Computed values

r²SCAN+rVV10 gives MgSe6Tl2U2 in C2/m a largest sphere-integrated spin magnetisation of 2.03 μ_B. r²SCAN+rVV10 gives VS4At in P-1 a largest sphere-integrated spin magnetisation of 0.83 μ_B. r2SCAN gives B6CeNi12 in Cmc21 a largest sphere-integrated spin magnetisation of 0.85 μ_B and a relative energy of the lowest-lying non-altermagnetic spin structure (lowest altermagnet taken as zero) of -1.9 meV per magnetic atom. r²SCAN+U predicts that brannerite-type copper metavanadate in C2/m has a largest sphere-integrated spin magnetisation of 0.72 μ_B. When CuV2O6 (P-1) is measured, the ordered moment is 0.72 μB (for Cu, assuming one of two possible magnetic structures, extrapolated to 0 K, by neutron diffraction, on a powder). r2SCAN gives Hf3Ti2In3 in P63/mcm a largest sphere-integrated spin magnetisation of 0.70 μ_B. r2SCAN predicts that Ag3O8P2 in P1 has a largest sphere-integrated spin magnetisation of 0.35 μ_B. r2SCAN gives CoHf4N2 in Cmcm a largest sphere-integrated spin magnetisation of 0.79 μ_B. r²SCAN+U predicts that AgNiF3 in Cmcm has a largest sphere-integrated spin magnetisation of 1.74 μ_B, a mean spin splitting ⟨ΔEs⟩ of the filled bands (topmost 1 eV) of 0.011 eV, an average spin splitting in the lowest 1 eV of unoccupied states of 0.012 eV and a relative energy of the lowest-lying non-altermagnetic spin structure (lowest altermagnet taken as zero) of -0.1 meV per magnetic atom. r2SCAN gives Al2CoCuIr2Zr2 in P-4m2 a largest sphere-integrated spin magnetisation of 1.58 μ_B. r²SCAN+U gives CaCo3O12Rh4 in Im-3 a largest sphere-integrated spin magnetisation of 1.77 μ_B. r²SCAN+U predicts that Cl9Cu2FeK3 in C2/m has a largest sphere-integrated spin magnetisation of 3.99 μ_B. r2SCAN predicts that GeNiRh3 in Cmcm has a largest sphere-integrated spin magnetisation of 0.87 μ_B. r2SCAN gives CrIrO6Zn in P42nm a largest sphere-integrated spin magnetisation of 1.68 μ_B and a relative energy of the lowest-lying non-altermagnetic spin structure (lowest altermagnet taken as zero) of -11 meV per magnetic atom. r2SCAN gives LiLa4RhO8 in Cmmm a largest sphere-integrated spin magnetisation of 1.05 μ_B. r²SCAN+U+rVV10 gives Cl2H6MnN2 in C2/m a largest sphere-integrated spin magnetisation of 4.25 μ_B. r2SCAN gives Al2TiV3 in P4/nmm a largest sphere-integrated spin magnetisation of 1.65 μ_B and a relative energy of the lowest-lying non-altermagnetic spin structure (lowest altermagnet taken as zero) of -53 meV per magnetic atom. r2SCAN gives N2NpTeZr in P21/m a largest sphere-integrated spin magnetisation of 2.53 μ_B. r2SCAN predicts that Ca4O9Ru2 in P21/c has a largest sphere-integrated spin magnetisation of 1.45 μ_B and a relative energy of the lowest-lying non-altermagnetic spin structure (lowest altermagnet taken as zero) of -2.4 meV per magnetic atom. r²SCAN+U predicts that Li2Fe(SO4)2 in P21/c has a largest sphere-integrated spin magnetisation of 3.52 μ_B, a mean spin splitting ⟨ΔEs⟩ of the filled bands (topmost 1 eV) of 0.004 eV, an average spin splitting in the lowest 1 eV of unoccupied states of 0.003 eV and a relative energy of the lowest-lying non-altermagnetic spin structure (lowest altermagnet taken as zero) of 1.3 meV per magnetic atom. In the lab, Li2Fe(SO4)2 (P21/c) shows an ordered moment of 3.23 μB (for Fe, 1.85 K, neutron powder diffraction). r2SCAN gives Cu2H2KO10Se2 in C2/m a largest sphere-integrated spin magnetisation of 0.31 μ_B. r2SCAN gives Mg3ScY4 in P4/mmm a largest sphere-integrated spin magnetisation of 0.28 μ_B. r²SCAN+rVV10 predicts that FeNbTe3 in P21/m has a largest sphere-integrated spin magnetisation of 2.85 μ_B. r2SCAN gives CoInY3 in P-1 a largest sphere-integrated spin magnetisation of 1.30 μ_B. r2SCAN predicts that BF3Gd2O3 in P21/c has a largest sphere-integrated spin magnetisation of 6.89 μ_B, a mean spin splitting ⟨ΔEs⟩ of the filled bands (topmost 1 eV) of 0.008 eV, an average spin splitting in the lowest 1 eV of unoccupied states of 0.00 eV and a relative energy of the lowest-lying non-altermagnetic spin structure (lowest altermagnet taken as zero) of 0.0 meV per magnetic atom.